Sr$_{3}$Ga$_{3}$TaSi$_{2}$O$_{14}$ in P321 by GGA-PBEsol → cell volume per atom 13 Å³ per atom [experimental value: volume = 13.15 Å³/atom (diffraction)]
NaCl-type RbI by GGA-PBEsol → cell volume per atom 49 Å³ per atom [experimental value: volume = 49.47 Å³/atom (diffraction)]
rock-salt LaS in Fm$\bar{3}$m by r²SCAN0 → cell volume per atom 25 Å³ per atom [experimental value: volume = 24.24 Å³/atom (diffraction)]
FeSO4 in Pnma by GGA-PBE → cell volume per atom 12 Å³ per atom [experimental value: volume = 11.81 Å³/atom (293 K, diffraction)]
CuHg(SeO3)2 in P21/c by HSE06+D3 → cell volume per atom 14 Å³ per atom [experimental value: volume = 14.51 Å³/atom (293 K, diffraction)]
zircon-type EuVO$_{4}$ by r²SCAN+rVV10 → cell volume per atom 14 Å³ per atom
vacancy-ordered double perovskite Cs$_{2}$TeBr$_{6}$ by LAK → cell volume per atom 37 Å³ per atom [experimental value: volume = 35.85 Å³/atom (diffraction)]
β-Ge$_{3}$N$_{4}$ by optB88-vdW → cell volume per atom 13 Å³ per atom
cubic SrF$_{2}$ in Fm$\bar{3}$m by vdW-DF2 → cell volume per atom 17 Å³ per atom [experimental value: volume = 16.26 Å³/atom (diffraction)]
rock-salt EuTe in Fm-3m by revPBE → cell volume per atom 36 Å³ per atom [experimental value: volume = 35.68 Å³/atom (diffraction)]
Na$_{2}$SiO$_{3}$ in Cmc2$_{1}$ by PBE+D3 → cell volume per atom 13 Å³ per atom [experimental value: volume = 12.58 Å³/atom (diffraction)]
VCo$_{3}$ in P6$_{3}$/mmc by B3LYP → cell volume per atom 13 Å³ per atom [experimental value: VCo3 (P6/mmm): volume = 11.21 Å³/atom (diffraction)]
NbAu2 in P6/mmm by optB88-vdW → cell volume per atom 18 Å³ per atom [experimental value: volume = 16.69 Å³/atom (diffraction)]
K2CrO4 in Pnma by r²SCAN0 → cell volume per atom 16 Å³ per atom [experimental value: volume = 16.84 Å³/atom (diffraction)]
PbCrO4 in P21/c by optB88-vdW → cell volume per atom 15 Å³ per atom [experimental value: volume = 14.62 Å³/atom (diffraction)]
zircon-type YCrO$_{4}$ by optB86b-vdW → cell volume per atom 13 Å³ per atom [experimental value: volume = 13.17 Å³/atom (diffraction)]